DFT results

Crystal & Symmetry & Case & experiment & Method & Remark & Highest Γ-point phonon frequency [cm^-1] \\
\hline
KLiGe2 & Imm2 & - & - & PET-MAD-S 1.6 (machine-learned potential) & doubtful: it relaxed to a cell whose proportions differ from the given one's by over 8%; without LO-TO splitting & 348 \\
BAlAsSb & R3m & - & - & PET-OMat-S (machine-learned potential) & without LO-TO splitting & 584 \\
zinc-blende Si₀.₅Ge₀.₅ & - & under an applied pressure of 6 GPa & Si0.5Ge0.5 (diamond-type random alloy, Fd-3m): highest zone-centre phonon 490 cm⁻¹ (film, 300 K, Raman scattering) & PBE & without LO-TO splitting & 425 \\
ZnTe & P6₄22 & - & ZnTe (zinc blende, F-43m): highest zone-centre phonon 177 cm⁻¹ (single crystal, 300 K, off-resonance Raman) & bond-order (force field) & doubtful: it relaxed to a cell whose proportions differ from the given one's by over 8%; without LO-TO splitting & 252 \\
zinc-blende InP & F4̄3m & +2.4% [001] uniaxial strain, lateral dimensions fixed & InP (F-43m): highest zone-centre phonon 304 cm⁻¹ (at room temperature, by Raman scattering, on a single crystal) & PBE+D3(BJ) & without LO-TO splitting & 288 \\
tetragonal WSi₂ & - & +2% [001] uniaxial strain, lateral dimensions fixed & WSi2 (I4/mmm): highest zone-centre phonon 450 cm⁻¹ (film, Raman scattering) & PBEsol & without LO-TO splitting & 416 \\
zinc-blende ZnS & F4̄3m & +1.5% shear, axes [110] and [001] & unstrained ZnS (F-43m): highest zone-centre phonon 278 cm⁻¹ (at 16 K, by Raman scattering) & PBEsol & without LO-TO splitting & 282 \\
Li2O & Fm-3m & +2.4% biaxial strain in the (001) plane & unstrained Li2O (antifluorite, Fm-3m): highest zone-centre phonon 520 cm⁻¹ (powder, Raman spectroscopy) & SevenNet-l3i5 (machine-learned potential) & without LO-TO splitting & 502 \\
Sn₃Zn₃Pt₄ & P2/m & - & - & PET-OMAD-S (machine-learned potential) & without LO-TO splitting & 215 \\
AsSbSeTe₂ & - & isolated sheet, isotropic in-plane strain of +6% & - & MACE-MPA-0 (machine-learned potential) & without LO-TO splitting & 177 \\
Zn₃SSe₂ & P3m1 & +1% [11̄00] uniaxial strain, lateral dimensions fixed & - & PBEsol & without LO-TO splitting & 305 \\
GeBi2Te4 & - & sheet, -0.5% biaxial strain in its plane & - & PET-OMAD-S (machine-learned potential) & without LO-TO splitting & 175 \\
Hg₃Sb & Pm3̄m & - & - & PET-OMat-S (machine-learned potential) & without LO-TO splitting & 75 \\
MoWSe₂Te₂ & P3m1 & - & - & PBE+D3(BJ) & without LO-TO splitting & 320 \\
Zn₅Mg₂S₆Se & R3m & - & - & SevenNet-l3i5 (machine-learned potential) & without LO-TO splitting & 378 \\
Mn3Ni & Pm-3m & - & - & MACE-MPA-0 (machine-learned potential) & without LO-TO splitting & 255 \\
AuTi₃La₂Si₄ & P4̄m2 & - & - & SevenNet-0 (machine-learned potential) & without LO-TO splitting & 354 \\
PbCsBr₂Cl & P4/mmm & +2% (110) biaxial strain, out-of-plane dimension fixed & - & PET-MAD-S 1.6 (machine-learned potential) & without LO-TO splitting & 90 \\
ferroelectric TaLiO₃ & R3c & +2.4% (0001) biaxial strain, out-of-plane dimension fixed & - & PBE & without LO-TO splitting & 872 \\
wurtzite GaSb & P6₃mc & - & GaSb (F-43m): highest zone-centre phonon 226 cm⁻¹ (by Raman scattering, on a bulk sample) & r²SCAN & without LO-TO splitting & 227 \\
ZnCd₂MgO₄ & Pm & - & - & PBEsol & without LO-TO splitting & 552 \\
Al₂InSc₃N₆ & P4mm & biaxial ε∥ = +0.8%, (001) plane & - & PET-MAD-S 1.6 (machine-learned potential) & without LO-TO splitting & 821 \\
ZnCdSeTe & R3m & biaxial ε∥ = -3.6%, (101̄0) plane & - & PBE & without LO-TO splitting & 212 \\
PbHfSr₂O₆ & Fm3̄m & - & - & PBE & without LO-TO splitting & 774 \\
ordered HgS₀.₈Te₀.₂ & I4̄m2 & - & - & Stillinger-Weber (force field) & without LO-TO splitting & 345 \\
rutile GeO₂ & - & +6.75% shear, axes [100] and [001] & unstrained GeO2 (rutile, P42/mnm): highest zone-centre phonon 870 cm⁻¹ (single crystal, B2g, Raman) & PBE & without LO-TO splitting & 791 \\
Mn6PtNi & P4/mmm & - & - & MACE-MPA-0 (machine-learned potential) & without LO-TO splitting & 244 \\
ordered Rb₀.₅Li₀.₅S & P3m1 & - & - & SevenNet-0+D3(BJ) (machine-learned potential) & without LO-TO splitting & 506 \\
Ba2LaTaO6 & Pmm2 & at 8 GPa & - & PBEsol & without LO-TO splitting & 826 \\
MgCu2-type Al₂Sr & Fd3̄m & - & - & r²SCAN & without LO-TO splitting & 289 \\
Fe₈ReW₃ & P3m1 & - & - & SevenNet-0 (machine-learned potential) & without LO-TO splitting & 445 \\
TiZrPb₂O₆ & P4/mmm & - & - & MACE-MPA-0 (machine-learned potential) & without LO-TO splitting & 716 \\